Simulation summary

At the HSE06 hybrid DFT level, Mg2Hg2SSe3 [P3m1] (-3% biaxial strain in the (10-10) plane, other dimensions held) shows a calculated minimum direct band gap of 1.029 eV, a strain energy per atom of 18.41 meV atom⁻¹ and an average in-plane normal stress (+ tensile, − compressive) of -3.843 GPa.
According to r²SCAN0, CsZnAs [No. 12] (under an applied pressure of 4 GPa) has a calculated minimum direct band gap of 2.682 eV.
At the HSEsol level, BaMgAl [I4/mmm] shows a cell volume per atom of 31 Å³ per atom.
At the GW (G0W0 from HSE06) level, perovskite BaSnO3 shows a calculated band gap of 3.2 eV. When it is measured, the band gap is 2.99 eV (cubic perovskite, single crystal, 300 K, optical absorption).